First-principles data

orthorhombic Y3GaO6 (#36), under 10 GPa pressure by WC -> calculated VBM–CBM gap 3.92 eV; vs experiment: Y3GaO6 (Cmc21) at ambient pressure: band gap = 5.49 eV (powder, UV-visible absorption)
rhombohedral Cs2SrTe2O8 (#166) by GGA-PBEsol -> calculated VBM–CBM gap 2.81 eV
hexagonal Nb6FeSb2 (#189), fixed Nb6FeBi2 cell by HSE -> calculated VBM–CBM gap 0.00 eV
trigonal ZnGa2S4 (#164) by SOGGA11-X -> calculated VBM–CBM gap 3.54 eV
tetragonal KAg2PO4 (#121) by GGA-PBEsol -> calculated VBM–CBM gap 0.70 eV
tetragonal CuN3 (#141), under 4 GPa pressure by optB88-vdW -> calculated VBM–CBM gap 0.90 eV; vs experiment: CuN3 (I41/a) at ambient pressure: band gap = 4.17 eV
trigonal Ta5Nb (#164) by SCAN -> calculated VBM–CBM gap 0.00 eV
tetragonal Mn3P (#82), under uniaxial strain of +1.6% in the [001] direction by HSE -> calculated VBM–CBM gap 0.00 eV; vs experiment: unstrained Mn3P (I-4): band gap = 0 eV (a metal, no gap)
orthorhombic ordered Cd0.2Hg0.6Mg0.2Se (#21) by r²SCAN -> calculated VBM–CBM gap 0.34 eV
trigonal HfSn4S4Se6 (#156), (0001) in-plane biaxial strain of +2% by evGW@r2SCAN -> calculated VBM–CBM gap 1.58 eV
tetragonal Cu5Al4 (#139), under uniaxial strain of -3% in the [100] direction by HSE -> calculated VBM–CBM gap 0.00 eV
orthorhombic Mn3Co5 (#25), +4.5% (001) biaxial strain, out-of-plane dimension fixed by r²SCAN -> calculated VBM–CBM gap 0.00 eV